Computed values

crystal  space group  experimental value  method  density of states within about 0.2 eV of the Fermi level [states/eV per atom]  mean Fermi velocity [10⁵ m/s]  shear modulus (Hill average) [GPa]  Young's modulus (Hill average) [GPa]  elastic constant C11 [GPa]  elastic constant C12 [GPa]
rock-salt YS  Fm-3m  shear modulus 48.9 GPa (from the elastic constants, on a single crystal), Young's modulus 125.5 GPa (single crystal, isotropic average of ultrasonic single-crystal elastic constants), C11 250 GPa, C12 20 GPa  optB88-vdW  0.454  8.818  45.83  118.6  242.6  22.73